{"formula": "pyrochlore Mn₂Sb₂O₇", "case": "S_O defect (4-fold site), 1 in 28", "xc": "r²SCAN", "remark": "not the ground state", "cell parameter a [Å]": 10.22, "⟨d_NN⟩ (dopant site, 4-fold coordination) [Å]": 2.434, "change in average atomic volume [%]": 2.047}
{"formula": "ordered In₀.₅Ga₀.₅Sb", "sg": "C222, orthorhombic", "xc": "r²SCAN", "cell parameter a [Å]": 3.240, "b [Å]": 7.890, "lattice constant c [Å]": 8.008}
{"formula": "Zr2TiAl", "sg": "Fm-3m", "case": "Y substituting for Zr, 1 in 16", "xc": "r²SCAN", "cell parameter a [Å]": 6.885, "⟨d_NN⟩ (dopant site, 8-fold coordination) [Å]": 3.056, "change in average atomic volume [%]": 1.199}
{"formula": "V3RuNi3Si5", "sg": "R3m", "case": "Cr substituting for V (site 2 of 3), 1 in 9", "xc": "r²SCAN", "cell parameter a [Å]": 3.828, "lattice constant c [Å]": 39.55, "⟨d_NN⟩ (dopant site, 10-fold coordination) [Å]": 2.630, "change in average atomic volume [%]": 0.097}
{"formula": "ZnAlNO", "sg": "Pca2₁, orthorhombic", "xc": "HSE06", "cell parameter a [Å]": 5.485, "b [Å]": 6.323, "lattice constant c [Å]": 5.097}
{"formula": "BaMgS2O8", "sg": "R-3", "case": "Nb substituting for S, 1 in 8", "xc": "r²SCAN", "cell parameter a [Å]": 4.947, "lattice constant c [Å]": 22.10, "⟨d_NN⟩ (dopant site, 4-fold coordination) [Å]": 1.843, "change in average atomic volume [%]": 2.421}
{"formula": "ordered Hf₂BiSb₀.₅P₀.₅", "sg": "P3̄m1, trigonal", "case": "Ag_Sb defect, 1 in 4", "xc": "r²SCAN", "cell parameter a [Å]": 3.942, "lattice constant c [Å]": 13.62, "⟨d_NN⟩ (dopant site, 6-fold coordination) [Å]": 2.755, "change in average atomic volume [%]": -0.578}
{"formula": "CaCuAs", "sg": "P6̄2m, hexagonal", "xc": "r²SCAN", "cell parameter a [Å]": 6.824, "lattice constant c [Å]": 4.195, "theoretical density [g/cc]": 5.258, "average distance from each atom to its closest neighbor [Å]": 2.729, "shortest interatomic distance [Å]": 2.652}
{"formula": "Mg5Sc3", "sg": "Cmmm", "case": "Nb substituting for Sc (14-fold site), 1 in 12", "xc": "r²SCAN", "cell parameter a [Å]": 7.302, "b [Å]": 9.979, "lattice constant c [Å]": 4.962, "⟨d_NN⟩ (dopant site, 14-fold coordination) [Å]": 3.237, "change in average atomic volume [%]": -1.847}
{"formula": "In₂GaTe₂Se", "sg": "C2, monoclinic", "xc": "r²SCAN", "cell parameter a [Å]": 7.381, "b [Å]": 12.66, "lattice constant c [Å]": 4.256}
{"formula": "HfPd₆Al", "sg": "P4/mmm, tetragonal", "case": "Sc_Hf defect, 1 in 4", "xc": "r²SCAN", "cell parameter a [Å]": 3.942, "lattice constant c [Å]": 7.792, "⟨d_NN⟩ (dopant site, 12-fold coordination) [Å]": 2.811, "change in average atomic volume [%]": -0.126}
{"formula": "TiTaSi", "sg": "I4/mmm, tetragonal", "xc": "r²SCAN", "cell parameter a [Å]": 3.759, "lattice constant c [Å]": 14.05, "theoretical density [g/cc]": 8.592, "average distance from each atom to its closest neighbor [Å]": 2.609, "average bond length from Ti to its 5 closest atoms [Å]": 2.680}
{"formula": "AgInSe2", "sg": "R-3m", "case": "Pb substituting for Ag, 25% Pb", "xc": "r²SCAN", "cell parameter a [Å]": 4.013, "lattice constant c [Å]": 20.27, "⟨d_NN⟩ (dopant site, 6-fold coordination) [Å]": 2.973, "change in average atomic volume [%]": 4.455}
{"formula": "Bi₂Se₃O₁₀", "sg": "C2/c, monoclinic", "case": "Br_Se defect (4-fold site), 1 in 6", "xc": "r²SCAN", "cell parameter a [Å]": 16.78, "b [Å]": 7.294, "lattice constant c [Å]": 8.091, "⟨d_NN⟩ (dopant site, 4-fold coordination) [Å]": 1.792, "change in average atomic volume [%]": -0.037}
{"formula": "FrTl₃I₄", "sg": "Cmmm, orthorhombic", "case": "Cd_Tl defect (site 1 of 2), 1 in 12", "xc": "r²SCAN", "cell parameter a [Å]": 10.31, "b [Å]": 14.51, "lattice constant c [Å]": 5.096, "⟨d_NN⟩ (dopant site, 6-fold coordination) [Å]": 3.344, "change in average atomic volume [%]": -1.341}
{"formula": "Sr2Zn4AlGe3", "sg": "P-4m2", "xc": "r²SCAN", "cell parameter a [Å]": 4.296, "lattice constant c [Å]": 10.88}
{"formula": "La2NiO4", "sg": "Cmce", "case": "Sc substituting for La, 25% Sc", "xc": "r²SCAN", "cell parameter a [Å]": 5.574, "b [Å]": 12.34, "lattice constant c [Å]": 5.426, "change in average atomic volume [%]": -2.335}
{"formula": "Sr2NiCuSb2", "sg": "P-6m2", "xc": "r²SCAN", "cell parameter a [Å]": 4.406, "lattice constant c [Å]": 9.191}
{"formula": "ReSTe", "sg": "F4̄3m, cubic", "xc": "r²SCAN", "cell parameter a [Å]": 10.13, "expt.": "a = 10.057 Å (diffraction)"}
{"formula": "CaAuZn3", "sg": "C2/c", "case": "In substituting for Au, 1 in 6", "xc": "r²SCAN", "cell parameter a [Å]": 5.913, "b [Å]": 11.24, "lattice constant c [Å]": 5.860, "⟨d_NN⟩ (dopant site, 5-fold coordination) [Å]": 2.686, "change in average atomic volume [%]": 1.419}
{"formula": "HfRh4Ga3", "sg": "P4/mmm", "xc": "r²SCAN", "cell parameter a [Å]": 4.185, "lattice constant c [Å]": 6.582}
{"formula": "ordered Ga₀.₅Al₀.₅As₀.₇₅Sb₀.₂₅", "sg": "Cm, monoclinic", "case": "Si_Sb defect (site 2 of 2), 1 in 6", "xc": "r²SCAN", "cell parameter a [Å]": 7.039, "b [Å]": 4.065, "lattice constant c [Å]": 26.91, "⟨d_NN⟩ (dopant site, 4-fold coordination) [Å]": 2.392, "change in average atomic volume [%]": -1.312}
{"formula": "LaNi₂O₄", "sg": "C2/c, monoclinic", "xc": "r²SCAN", "cell parameter a [Å]": 8.189, "b [Å]": 9.688, "lattice constant c [Å]": 5.793}
{"formula": "MgMoPd₆", "sg": "P4/mmm, tetragonal", "xc": "r²SCAN", "cell parameter a [Å]": 3.905, "lattice constant c [Å]": 7.866}
{"formula": "alpha-PbO", "sg": "P4/nmm, tetragonal", "case": "Ag_Pb defect, 25% Ag", "xc": "r2SCAN+D3(BJ)", "cell parameter a [Å]": 4.069, "lattice constant c [Å]": 4.626, "⟨d_NN⟩ (dopant site, 4-fold coordination) [Å]": 2.125, "change in average atomic volume [%]": -4.477}
{"formula": "Mg6VZnO8", "sg": "P4/mmm", "case": "Cl substituting for O (next to 2 Mg, 2 V and 2 Zn), 6.25% Cl", "xc": "r²SCAN", "cell parameter a [Å]": 4.316, "lattice constant c [Å]": 8.675, "⟨d_NN⟩ (dopant site, 6-fold coordination) [Å]": 2.336, "change in average atomic volume [%]": 6.528}
{"formula": "Ta₄SnC₂As", "sg": "P6̄m2, hexagonal", "case": "Zr_Ta defect (site 1 of 2), 1 in 16", "xc": "r²SCAN", "cell parameter a [Å]": 3.306, "lattice constant c [Å]": 12.73, "⟨d_NN⟩ (dopant site, 3-fold coordination) [Å]": 2.302, "change in average atomic volume [%]": 0.805}
{"formula": "SrNi₂Ga₂", "sg": "Cmme, orthorhombic", "xc": "r²SCAN", "cell parameter a [Å]": 5.997, "b [Å]": 6.031, "lattice constant c [Å]": 9.731}
{"formula": "ZrCuGa", "sg": "F-43m", "case": "Ti substituting for Zr, 1 in 8", "xc": "r²SCAN", "cell parameter a [Å]": 5.930, "⟨d_NN⟩ (dopant site, 4-fold coordination) [Å]": 2.503, "change in average atomic volume [%]": -1.304}
{"formula": "La2NiGa8", "sg": "Cmmm", "case": "Sc substituting for La, 1 in 6", "xc": "PBEsol", "cell parameter a [Å]": 6.059, "b [Å]": 6.057, "lattice constant c [Å]": 11.26, "⟨d_NN⟩ (dopant site, 13-fold coordination) [Å]": 2.973, "change in average atomic volume [%]": -2.604}
{"formula": "Ge3Zr2TiO9", "sg": "P3", "xc": "HSE06", "cell parameter a [Å]": 5.686, "lattice constant c [Å]": 7.265}
{"formula": "TaSn₃S₄Se₄", "sg": "Pm, monoclinic", "case": "Te_Se defect (site 1 of 3), 1 in 8", "xc": "r2SCAN+D3(BJ)", "cell parameter a [Å]": 6.100, "b [Å]": 7.555, "lattice constant c [Å]": 6.499, "⟨d_NN⟩ (dopant site, 3-fold coordination) [Å]": 2.878, "change in average atomic volume [%]": 1.743}